Calculated properties

Within PBE0@PBE, the (11-20) face of PtCs2C2 (P-3m1) (8.6 Å film) is found to have a valence band maximum below the vacuum level of 3.21 eV. A neutral V_N center in CoC2N2S2 (C2/m) (28-atom cell, from the pure elements) was studied in rev-vdW-DF2 (remark: doubtful), where its energy of formation equals 1.68 eV. The (010) surface of SnGeSb2Te5 (Cm) (6.1 Å film) was studied in r²SCAN+rVV10, where its valence band maximum below the vacuum level equals 4.47 eV. A neutral V_Ti center (14-fold site) in omega-phase Ti (36-atom cell, from the pure elements) was studied in DFT-PBEsol, where its energy of formation equals 3.29 eV. ordered GaAs0.75P0.25 (P-43m) was studied in HSE06@PBE, where its calculated band gap equals 1.21 eV. As measured, GaAs0.75P0.25 (alloy, F-43m) has a band gap of 1.72 eV (film, photoluminescence). Within r²SCAN+D3(BJ), a P_Se center in ordered Sb2Se0.5Te2.5 (P2/m) (1 in 4) (remark: doubtful) is found to have a substitution energy E_sub of 1.21 eV. Zr3Te2S (R32) was studied in DFT (r2SCAN), where its atomic volume equals 22.2 A^3/atom. ZB GaAs was studied in PBE+SOC, where its calculated Eg^dir equals 0.413 eV. As measured, it has a band gap of 1.4 eV (zincblende). ordered Al0.625Ga0.375Te0.25Se0.375S0.375 (P3m1) was studied in PBE+D3(BJ), where its hole effective mass (harmonic mean over directions) equals 0.319 m0 and its ΔH_mix relative to Ga8Te2Se3S3 (P3m1) and Al8Te2Se3S3 (P3m1) equals 13.52 meV atom⁻¹. A P_S center in ZnS (Imm2) (under +0.75% of biaxial strain in the (110) plane, 12.5% P) was studied in DFT-PBEsol, where its unit cell dimension a equals 3.767 Å, its length of lattice vector b equals 3.818 Å, its cell parameter along the c axis equals 5.399 Å, its average distance from the dopant site to its 4 nearest neighbors equals 2.302 Å and its per-atom volume change ΔV/V0 equals -0.040 %. A neutral O vacancy (next to 1 Si) in sillimanite (Al2SiO5) (Pnma) (32-atom cell) was studied in HSE06@PBE, where its calculated maximum gap around the Fermi energy equals 4.961 eV and its calculated electronic gap between occupied and empty levels equals 4.961 eV. Measurements on undoped Al2SiO5 (Pnma) find a band gap of 9.1 eV (single crystal, XPS valence edge plus core-level electron energy loss onset). A Fe_Al center (site 3 of 3) in Al5BN6 (R3) (1 in 20) was studied in DFT-PBEsol, where its M_tot per cell equals 5.001 μB and its largest local magnetic moment (spin contribution) equals 3.659 μB. The (001) face of PdSb2 (C2/c) (15.0 Å film) was studied in DFT-PBE (remark: doubtful: it includes the strain energy of another functional's geometry), where its specific surface energy equals 0.67 J m⁻². Within DFT (LDA), a neutral V_Ba center in NiSrBaAsO6 (F-43m) (40-atom cell, from the pure elements) (remark: doubtful: it includes the strain energy of another functional's geometry) is found to have an energy of formation of 10.17 eV. The (11-20) face of ordered Ga0.5Al0.5N (P3m1) (4.8 Å film) was studied in MACE-MPA-0+D3(BJ) (machine-learned potential), where its specific surface energy equals 2.30 J m⁻². ZrHgS3 (R-3c) was studied in MACE-MPA-0 (machine-learned potential), where its atomic volume equals 23.4 A^3/atom. A freestanding sheet of rhombohedral graphite (C) (1 layer) was studied in rev-vdW-DF2 (remark: doubtful: differences from other cells or methods may come from unequal k-meshes, smearings or other settings; without LO-TO splitting), where its highest phonon wavenumber at q = 0 (without LO–TO splitting) equals 1570 cm⁻¹. Within DFT (LDA), the (110) face of AlNaAsI (Fmmm) (5.9 Å film) (remark: doubtful: it includes the strain energy of another functional's geometry) is found to have a specific surface energy of 0.32 J m⁻². The (100) face of t-ZrO2 (10.8 Å film) was studied in DFT-PBEsol, where its mean nearest-neighbor separation equals 2.027 Å, its film thickness t from the outermost nuclear positions equals 9.396 Å and its minimum distance between any two atoms equals 1.994 Å. Within r²SCAN+rVV10, the (010) face of CoP2 (P21/c) (8.3 Å film) is found to have a specific surface energy of 2.07 J m⁻². The (11-20) face of C3Si (R3m) (5.7 Å film) was studied in DFT-PBE, where its valence band maximum below the vacuum level equals 5.08 eV. Within rev-vdW-DF2, a Sb_Hf center in HfWS2Se2 (P3m1) (1 in 4) is found to have a unit cell dimension a of 3.412 Å, a cell parameter along the c axis of 12.69 Å, an average distance from the dopant site to its 6 nearest neighbors of 2.723 Å and a per-atom volume change ΔV/V0 of 1.060 %. The (010) face of CuLi2O2 (Immm) (7.2 Å film) was studied in DFT (LDA), where its magnetic moment equals 0.18 Bohr magnetons per atom. The (001) face of tetragonal PdF2 (5.2 Å film) was studied in DFT-PBEsol, where its workfunction equals 5.59 eV. ordered Hg0.25Mg0.625Zn0.125S0.5Te0.5 (P1) was studied in DFT-PBEsol, where its avg. distance from Mg to its 4 NNs equals 2.618 Å. Ge2BiSbTe5 (R3m) was studied in DFT (LDA), where its formation energy per atom equals -0.10 eV per atom. Within MACE-MPA-0 (machine-learned potential), Sn2CGe (R3m) is found to have a bulk modulus B of 73 GPa. Within PBE+D3(BJ), a neutral S vacancy in tetragonal SiS2 (I-42d) (24-atom cell, S-rich) (remark: doubtful: it includes the strain energy of another functional's geometry) is found to have an energy of formation of 2.56 eV. wurtzite AlP (P63mc) was studied in PBE+D3(BJ), where its calculated maximum gap around the Fermi energy equals 2.095 eV and its calculated electronic gap between occupied and empty levels equals 2.095 eV. In the lab, AlP (zincblende, F-43m) shows a band gap of 2.45 eV (298 K, indirect). The (100) face of Pd2CaGe2 (I4/mmm) (8.7 Å film) was studied in DFT-PBE, where its mean nearest-neighbor separation equals 2.608 Å, its film thickness t from the outermost nuclear positions equals 6.941 Å and its minimum distance between any two atoms equals 2.471 Å. Within DFT-PBE, the (010) face of ordered NaBiS1.5Te0.5 (Cm) (8.3 Å film) is found to have an electron affinity of 3.20 eV. A F_N center (site 2 of 3) in TiZrHfN3 (C2) (1 in 15) was studied in DFT (r2SCAN), where its D(E) averaged from about 0.4 eV below to about 0.4 eV above EF equals 0.392 states/eV per atom.